- KSn$_{2}$Br$_{5}$ (space group No. 140): HSE06@PBE computed smallest direct gap 3.301 eV
- Ga$_{3}$SbAs$_{2}$ (space group No. 119): DFT-PBE (remark: doubtful) elastic constant C44 43.19 GPa, Poisson's ratio (Hill average) 0.239, Vickers hardness (empirical estimate) 5.152 GPa, longitudinal speed of sound in a polycrystal 4.394 km/s, transverse speed of sound in a polycrystal 2.573 km/s, elastic Debye temperature 287.4 K
- PbAs$_{2}$S$_{4}$ (space group No. 62), +1.5% biaxial (010) strain at constant perpendicular cell length: PBEsol0 computed band gap 2.11 eV
- rock-salt LuS: r2SCAN+rVV10 density of states within about 0.2 eV of the Fermi level 0.390 states/eV per atom, mean Fermi velocity 9.868 10⁵ m/s
- CdHgBe$_{3}$Se$_{5}$ (space group No. 44): DFT-PBE electron effective mass 0.14 m_e
- CaAgGaSb$_{2}$ (space group No. 156), (0001) plane strained biaxially by +2%: DFT-PBEsol volume 26.6 Å³/atom
- Ni2Si (space group Fm-3m): DFT (r2SCAN) density of states within about 0.2 eV of the Fermi level 0.628 states/eV per atom, mean Fermi velocity 4.638 10⁵ m/s
- HfTiNbN3 (space group Imm2), +1.5% shear strain between [010] and [100]: DFT-PBE computed band gap 0.00 eV
- trigonal Nb₃ReS₄Se₄ (space group P3m1, no. 156), biaxially strained by +1% in the (0001) plane: PBE+D3(BJ) volume 19.8 Å³/atom
- Pt$_{5}$PdGe$_{2}$Si (space group No. 38), uniaxial strain ε = +3% along [010]: DFT (r2SCAN) lattice constant a 3.586 Å, lattice constant b 11.77 Å, lattice constant c 6.470 Å, density 15.26 g/cm³, mean distance to the nearest neighbour 2.486 Å, shortest distance from Pt to its first shell of neighbours 2.446 Å
- MgZn$_{2}$O$_{3}$ (space group No. 156), (10$\bar{1}$0) plane strained biaxially by -1.5%: DFT-PBEsol computed band gap 1.13 eV [lab value: MgZn2O3 (alloy, P63mc): band gap = 3.99 eV (film, optical transmission)]
- Mn$_{2}$PtPdNi$_{4}$ (space group No. 47): MACE-MPA-0 (machine-learned potential) lowest optical phonon at the zone centre (negative if imaginary) 103.5 cm⁻¹